Task: estimate the hybrid DFT (HSE06) result for CaMgPd2Si2 (space group P-3m1, no. 164) (+1% uniaxial deformation along [11-20]).
Answer: theoretical energy band gap 0.00 eV

Task: estimate the PET-OMat-S+D3(BJ) (machine-learned potential) result for InGa7Te3Se5 (space group P3m1, no. 156).
Answer: K0 28 GPa

Task: estimate the DFT (LDA) result for Mo2Co2Al (space group Immm, no. 71) (using the Ti2Co2Al cell parameters).
Answer: near-Fermi-level density of states (DOS, window half-width ≈ 0.2 eV) 1.020 states/eV per atom

Q: What does hybrid DFT (HSE06) give for Li3MoO3H3 (space group R3, no. 146)?
A: The theoretical minimum vertical band gap is 4.287 eV.

Q: What does SevenNet-0 (machine-learned potential) give for CuAuSn6 (space group R-3, no. 148)?
A: The Hill shear modulus is 10.29 GPa, the Young's modulus (Voigt–Reuss–Hill average) is 29.11 GPa, the second-order elastic constant C11 is 72.97 GPa, the second-order elastic constant C12 is 55.59 GPa, the second-order elastic constant C13 is 47.67 GPa and the second-order elastic constant C33 is 65.06 GPa.

Task: estimate the r2SCAN+rVV10 result for HfVS2Se2 (space group P-3m1, no. 164).
Answer: atomic volume 21.6 Å3/atom

Q: What does rev-vdW-DF2 give for Au2Bi2O2SSe (space group P4mm, no. 99)?
A: The formation energy is -0.61 eV per atom.

Task: estimate the PET-OMAD-S+D3(BJ) (machine-learned potential) result for BTe3O3F15 (space group P6_3/m, no. 176) ((0001)-plane biaxial strain: +3%).
Answer: atomic volume 16.3 Å3/atom
Experiment gives unstrained BTe3O3F15 (P63/m) a volume of 15.40 Å³/atom (diffraction).

Task: estimate the MACE-MPA-0 (machine-learned potential) result for PtNi3Ge4 (space group Pm, no. 6).
Answer: K0 124 GPa

Q: What does WC give for BaAu2O2 (space group I41/amd)?
A: The atomic volume is 18.6 Å3/atom.

Q: What does DFT (PBEsol) give for Sc3UCo6Ge2 (space group P3m1, no. 156) ((0001)-plane biaxial strain: +2%)?
A: The atomic volume is 14.0 Å3/atom.

Task: estimate the DFT (PBEsol) result for W3Cu2Al4 (space group C2/m, no. 12).
Answer: near-Fermi-level density of states (DOS, window half-width ≈ 0.2 eV) 0.610 states/eV per atom

Task: estimate the rev-vdW-DF2 result for CaSbSe3 (space group R-3, no. 148).
Answer: formation energy -0.77 eV per atom

Task: estimate the r2SCAN+SOC result for MgZr2Pt4Zn (space group R-3m, no. 166) (ordered, space group R-3m, 50% unlike pairs).
Answer: near-Fermi-level density of states (DOS, window half-width ≈ 0.4 eV) 0.448 states/eV per atom

Task: estimate the DFT (PBEsol) result for Ga7AlP4As4 (space group R3m, no. 160).
Answer: harmonic average of the effective mass of holes over crystal directions 0.165 m_e

Q: What does DFT (PBEsol) give for PbCuF4 (space group C2/m, no. 12)?
A: The net magnetization is 0.17 μ_B/atom.

Task: estimate the evGW@r2SCAN result for InSb3S2Te4 (space group Pm, no. 6) ((001)-plane biaxial strain: +1%).
Answer: theoretical energy band gap 0.55 eV

Task: estimate the PET-OMat-S (machine-learned potential) result for SrAg2GeSi (space group I4mm, no. 107) (remark: without LO-TO splitting).
Answer: highest Γ-point phonon frequency 320 cm⁻¹

Task: estimate the DFT (PBEsol) result for CoFeAs (space group P4/nmm, no. 129).
Answer: K0 186 GPa

Task: estimate the DFT (r2SCAN) result for Ni5Te8 (space group C2/m, no. 12) (remark: doubtful: it includes the strain energy of another functional's geometry).
Answer: formation energy -0.21 eV per atom

Task: estimate the HSE06+D3 result for C27H20OSe2 (space group P-1, no. 2).
Answer: a-axis lattice constant 7.958 Å, b 10.84 Å, cell length c 13.50 Å, volumetric mass density 1.607 g/cc and mean distance to the closest neighbouring atom 1.177 Å
Experimentally, C27H20OSe2 (P-1) has a = 10.93, b = 13.673, c = 8.052 Å (single crystal, 298.2 K, single-crystal X-ray diffraction, on the paper's own axes).

Task: estimate the hybrid DFT (HSE06) result for Ca3FeRuO8 (space group R3m, no. 160).
Answer: maximum spin magnetic moment on a single atom 3.531 μB

Task: estimate the DFT (r2SCAN) result for VNi2Zn3 (space group P4/mmm).
Answer: atomic volume 12.2 Å3/atom

Q: What does DFT (r2SCAN) give for FeCoNi4 (space group C2/m, no. 12) (using the FePdNi4 cell parameters)?
A: The theoretical energy band gap is 0.00 eV.

Task: estimate the DFT (LDA) result for Hf3ZrS4Se4 (space group P-3m1) (on the lattice of Hf3TiS4Se4).
Answer: near-Fermi-level density of states (DOS, window half-width ≈ 0.4 eV) 0.143 states/eV per atom

Task: estimate the DFT (r2SCAN) result for Al2SnTe (space group I-42d, no. 122) (using the Al2SnSe cell parameters).
Answer: mean distance to the closest neighbouring atom 2.570 Å and mean Te-site bond distance (CN = 4) 2.642 Å

Q: What does hybrid DFT (HSE06) give for orthorhombic tridymite (silica) (space group C222_1, no. 20) (+2% uniaxial deformation along [100]) (remark: doubtful)?
A: The harmonic average of the effective mass of holes over crystal directions is 2.141 m_e.

Task: estimate the DFT (r2SCAN) result for GaCu2Ag (space group P4/mmm, no. 123).
Answer: formation energy 0.01 eV per atom

Q: What does DFT (r2SCAN) give for HgGeBi2 (space group I-42d, no. 122) (+0.8% uniaxial deformation along [110])?
A: The a-axis lattice constant is 6.665 Å, the cell length c is 12.67 Å, the volumetric mass density is 8.157 g/cc, the mean distance to the closest neighbouring atom is 2.804 Å, the shortest Ge nearest-neighbour distance is 2.770 Å and the largest Ge–ligand distance in the first coordination shell is 2.773 Å.

Task: estimate the v2-sregTM result for Ti5Si (space group R32, no. 155) (at 5 gigapascals).
Answer: near-Fermi-level density of states (DOS, window half-width ≈ 0.2 eV) 0.868 states/eV per atom

Task: estimate the SCAN result for Zr2Ru3PtSi2Ge (space group Amm2) (remark: doubtful: the average over energy may be far from the value at the Fermi level itself, and can even change the other way).
Answer: near-Fermi-level density of states (DOS, window half-width ≈ 0.2 eV) 0.534 states/eV per atom

Q: What does optPBE-vdW give for Fe2CoPd3 (space group P2/m, no. 10)?
A: The net magnetization is 1.47 μ_B/atom.